Computed values

With r²SCAN+rVV10, we obtain for monoclinic antimony telluroiodide (space group C2/m, monoclinic) a bulk modulus K of 20 GPa.
Calculations on gray antimony (Sb) with Meep, on r²SCAN+D4 yield a 193 nm extinction ratio as a wire-grid polarizer of 7.2 dB and a transmittance of the wire-grid polariser at a wavelength of 193 nm of 25 %.
With HSE06, we obtain for monoclinic LaY<sub>3</sub>Se<sub>6</sub> (lanthanum yttrium selenide) (space group P2<sub>1</sub>/m, monoclinic) a theoretical band gap of 1.42 eV.
Calculations on BaPo (space group Fm-3m) with r²SCAN+rVV10 yield a lattice contribution to the thermal conductivity at room temperature, maximized over direction (Boltzmann equation, r2SCAN functional) of 6.48 W/(m K).
Calculations on orthorhombic Zn<sub>2</sub>VN<sub>3</sub> (zinc vanadium nitride) (space group Cmc2<sub>1</sub>, orthorhombic) with G₀W₀@r²SCAN yield a theoretical minimum direct gap minus fundamental gap from G0W0, excluding exciton binding of 0.21 eV.
With first-order quasi-harmonic phonons in HSE06 (with r²SCAN's k-mesh correction), we obtain for Cu2ZnSiS4 (space group Pmn21) a HSE06 equilibrium volume at room temperature with phonon contributions of 18.56 Å3/atom, a fraction of the positive contribution to thermal expansion canceled by modes with negative Grüneisen parameters at room temperature (HSE06) of 0.00 %, a linear thermal expansion coefficient along the a axis at room temperature (HSE06) of 8.7 ×10⁻⁶ K⁻¹, an axial TEC (1/b)(db/dT) at room temperature from HSE06 of 14.9 ×10⁻⁶ K⁻¹, a thermal expansion coefficient along the c axis at room temperature (HSE06) of 9.2 ×10⁻⁶ K⁻¹ and a minimum principal thermal expansivity at room temperature calculated with HSE06 of 8.7 ×10⁻⁶ K⁻¹. In experiments on Cu2ZnSiS4 (Pmn21), the volume is 18.26 Å³/atom (296 K, diffraction).
With r²SCAN+rVV10, we obtain for a (103)-oriented tetragonal Ga<sub>2</sub>TeSe<sub>2</sub> surface (space group I4<sub>1</sub>md, tetragonal) a specific surface energy of 0.64 J m-2.
Calculations on monoclinic Na<sub>3</sub>InO<sub>3</sub> (sodium indium oxide) (space group P2<sub>1</sub>/c, monoclinic) with r2SCAN (remark: without LO-TO splitting) yield an ω<sub>max</sub>(Γ) of 692 cm-1.